As measured, unstrained HfO2 (Pbca) has a volume of 11.04 Å³/atom (diffraction). At the DFT (PBEsol) level, orthorhombic-I hafnium(IV) oxide (Pbca) (-0.8% equibiaxial strain in (001)) shows an average volume per atom of 11 Å^3/atom.
At the DFT (PBE) level, AlAs₃Ga₂ (P3m1) shows an average volume per atom of 24 Å^3/atom.
At the PET-MAD-S 1.6+D3(BJ) (machine-learned potential) level, HfN₈Si₅ (Pm) (+1.2% equibiaxial strain in (001)) shows an average volume per atom of 11 Å^3/atom.
At the DFT (PBEsol) level, CdTe₂Zn (P3m1) shows an average volume per atom of 31 Å^3/atom.